DFT results

With PET-OMat-S (machine-learned potential), we obtain for Ni2 Si1 V1 (space group Pmm2, orthorhombic) a shear modulus (Hill average) of 52.25 GPa, a Young's modulus (Hill average) of 143.9 GPa, a Poisson's ratio (Hill average) of 0.377, a longitudinal speed of sound in a polycrystal of 6.131 km/s, a transverse speed of sound in a polycrystal of 2.726 km/s and an elastic Debye temperature of 404.6 K.
Calculations on tetradymite-type Sb2SeTe2 (space group R-3m) (+1.6% biaxial strain in the (0001) plane) with vdW-DF-C09 yield a lowest optical phonon at the zone centre (negative if imaginary) of 51.62 cm⁻¹.
Calculations on Ge1 Pd1 Pt1 Si1 (space group Pmc2_1, orthorhombic) with PBEsol yield a density of states within about 0.2 eV of the Fermi level of 0.254 states/eV per atom.
With PBE+D3(BJ), we obtain for Mo1 Nb1 S8 Ta2 (space group P-6m2, hexagonal) a density of 6.046 g/cm³, a mean distance to the nearest neighbour of 2.450 Å, a lattice constant a of 3.264 Å, a lattice constant c of 24.03 Å and a mean distance from the Ta site to its 6 nearest neighbours of 2.459 Å.
Calculations on Ge1 Mg2 O6 Si1 (space group R3, rhombohedral) with PBEsol yield a hole mass (harmonic mean over directions) of 2.245 m_e.
Calculations on Co6 Ge6 Hf1 (space group P6/mmm, hexagonal) (uniaxially strained by -0.8% along [1-100]) with PBEsol yield a density of states within about 0.4 eV of the Fermi level of 0.744 states/eV per atom.
Calculations on Hf1 Ni6 V1 (space group P-6m2, hexagonal) with MACE-MPA-0 (machine-learned potential) (remark: without LO-TO splitting) yield a highest zone-center phonon of 247 cm⁻¹.
With PBE, we obtain for WC-type NbN (under biaxial strain of -1.6% in the (0001) plane) a volume of 10.6 Å³ per atom. As measured, unstrained NbN (P-6m2) has a volume of 10.44 Å³/atom (diffraction).
Calculations on S (space group P3121) (+0.8% biaxial strain in the (11-20) plane) with PBE+D3(BJ) yield a volume of 24.0 Å³ per atom. As measured, unstrained S (Fddd) has a volume of 25.76 Å³/atom (298 K, diffraction).
With PBE, we obtain for Cr1 Hf1 N3 Zr1 (space group I4mm, tetragonal) a density of states within about 0.2 eV of the Fermi level of 0.352 states/eV per atom, a spin polarisation near the Fermi level of 6.21 % and a largest spin moment on one atom of 2.368 μB.
Calculations on SnGe3O8 (space group P2) (+2% uniaxial strain along [001]) with optB88-vdW yield an electron effective mass of 0.16 electron masses.
With CHGNet 0.3.0 (machine-learned potential), we obtain for Mo1 N3 Zr2 (space group Immm, orthorhombic) (at 12 GPa) a volume of 11.1 Å³ per atom.
With PBE, we obtain for a 2D sheet of Pb1 Se1 a computed smallest direct gap of 1.293 eV.
Calculations on B20 RhSi with LDA (remark: without LO-TO splitting) yield a highest zone-center phonon of 374 cm⁻¹.
Calculations on O6 Pb2 Sn1 Ti1 (space group P4/mmm, tetragonal) (at 3 GPa) with PBE (remark: doubtful) yield an electron effective mass of 0.73 electron masses.
Calculations on Al3InN4 (space group Pm-3m) (-3% uniaxial strain along [110]) with PBE0@PBE yield a computed band gap of 3.90 eV.